r²SCAN+D3(BJ) predicts that C2ClNO (space group P-1) has a lattice constant a of 3.914 Å, a lattice constant b of 6.662 Å, a lattice constant c of 6.768 Å, a density of 1.764 g/cm³ and a mean distance to the nearest neighbour of 1.288 Å.

rev-vdW-DF2 gives triclinic NbI₅ (space group P-1, no. 2) (under an applied pressure of 6 GPa) a lattice constant a of 6.521 Å, a lattice constant b of 7.088 Å, a lattice constant c of 9.623 Å, a density of 6.553 g/cm³ and a mean distance to the nearest neighbour of 2.681 Å. Measurements on NbI5 (phase not stated) at ambient pressure find a density of 5.32 g/cm³.

r²SCAN gives tetragonal Sn₂Ge₂SSe₃ (space group I4/mmm, no. 139) (under an applied pressure of 2 GPa) a lattice constant a of 5.711 Å, a lattice constant c of 11.47 Å, a density of 5.786 g/cm³, a mean distance to the nearest neighbour of 2.831 Å, a shortest distance from S to its first shell of neighbours of 2.790 Å and a longest distance from S to its first shell of neighbours of 2.856 Å.

rVV10 gives monoclinic C₂₀H₁₂F₂N₄O₄ (space group C2/c, no. 15) (biaxial ε_∥ = +0.5%, (100) plane) a lattice constant a of 10.20 Å, a lattice constant b of 9.645 Å, a lattice constant c of 17.26 Å, a density of 1.625 g/cm³, a mean distance to the nearest neighbour of 1.186 Å and a shortest distance from N to its first shell of neighbours of 1.337 Å. Measurements on C20H12F2N4O4 (C2/c) find a = 10.8, b = 9.616, c = 17.421 Å (single crystal, 293 K, single-crystal diffraction, on the paper's own axes).

HSE06+D3 gives trigonal In₄Ga₂Se₅S (space group P3m1, no. 156) ([1-100] axis strained uniaxially by -1.2%) a lattice constant a of 3.869 Å, a density of 5.166 g/cm³, a mean distance to the nearest neighbour of 2.550 Å, a shortest distance from S to its first shell of neighbours of 2.512 Å and a longest distance from S to its first shell of neighbours of 2.518 Å.

r²SCAN+rVV10 predicts that W2CrSe4Te2 (space group P3m1) (at 2 GPa) has a lattice constant a of 3.327 Å, a lattice constant c of 20.15 Å, a density of 8.519 g/cm³, a mean distance to the nearest neighbour of 2.551 Å, a shortest distance from W to its first shell of neighbours of 2.535 Å and a longest distance from W to its first shell of neighbours of 2.536 Å.

r²SCAN predicts that orthorhombic Hf₂TiSiO₈ (space group Cmm2, no. 35) has a lattice constant a of 6.481 Å, a lattice constant b of 6.531 Å, a lattice constant c of 6.058 Å, a density of 7.264 g/cm³ and a mean distance to the nearest neighbour of 1.891 Å.

PBEsol predicts that CoPd5 (space group R32) has a lattice constant a of 4.684 Å, a lattice constant c of 13.31 Å, a density of 11.64 g/cm³, a mean distance to the nearest neighbour of 2.697 Å, a shortest distance from Co to its first shell of neighbours of 2.704 Å and a longest distance from Co to its first shell of neighbours of 2.709 Å.

r²SCAN gives hexagonal W₃Co₂Al₃ (space group P-62m, no. 189) (biaxial ε_∥ = +1.2%, (11-20) plane) a lattice constant a of 6.997 Å, a lattice constant c of 2.752 Å, a density of 10.82 g/cm³, a mean distance to the nearest neighbour of 2.578 Å, a shortest distance from Co to its first shell of neighbours of 2.541 Å and a longest distance from Co to its first shell of neighbours of 2.752 Å.

r²SCAN gives rutile MoO₂ (space group P4₂/mnm, no. 136) a lattice constant a of 4.635 Å, a lattice constant c of 3.188 Å, a density of 6.204 g/cm³, a mean distance to the nearest neighbour of 1.998 Å, a shortest distance from Mo to its first shell of neighbours of 1.998 Å and a longest distance from Mo to its first shell of neighbours of 2.044 Å. Experiment gives MoO2 (P42/mnm) a = 4.847, c = 2.814 Å (diffraction). Experiment gives MoO2 (monoclinic (distorted rutile), P21/c) a density of 6.5 g/cm³.

PBEsol gives HfW2C2 (space group R-3m) a lattice constant a of 3.074 Å, a lattice constant c of 22.27 Å, a density of 15.58 g/cm³ and a mean distance to the nearest neighbour of 2.151 Å.

r²SCAN predicts that galena (PbS) has a lattice constant a of 5.975 Å, a density of 7.451 g/cm³, a mean distance to the nearest neighbour of 2.987 Å, a shortest distance from S to its first shell of neighbours of 2.987 Å and a longest distance from S to its first shell of neighbours of 2.987 Å. Experiment gives PbS (Fm-3m) a = 5.97 Å (rock salt, 298 K) and a density of 7.6 g/cm³ (rock salt, 300 K).

r²SCAN gives tetragonal La₂PdPtGe₂N₂ (space group P-4m2, no. 115) ([110] axis strained uniaxially by -0.8%) a lattice constant a of 3.996 Å, a lattice constant c of 8.802 Å, a density of 8.892 g/cm³, a mean distance to the nearest neighbour of 2.153 Å, a shortest distance from Ge to its first shell of neighbours of 1.887 Å and a longest distance from Ge to its first shell of neighbours of 1.887 Å.

r²SCAN gives tetragonal Au₃Ni₅ (space group I-4m2, no. 119) (FM ordering) a lattice constant a of 3.708 Å, a lattice constant c of 15.35 Å, a density of 13.92 g/cm³ and a mean distance to the nearest neighbour of 2.585 Å.

r²SCAN gives monoclinic Mn₂TiS₄ (space group Cm, no. 8) a lattice constant a of 13.19 Å, a lattice constant b of 3.537 Å, a lattice constant c of 6.274 Å, a density of 3.646 g/cm³, a mean distance to the nearest neighbour of 2.451 Å and a β of the conventional cell of 117.2 °.

r²SCAN predicts that rhombohedral Cd₂Zn₂SSe₃ (space group R3m, no. 160) has a lattice constant a of 4.104 Å, a lattice constant c of 40.91 Å, a density of 5.214 g/cm³ and a mean distance to the nearest neighbour of 2.499 Å.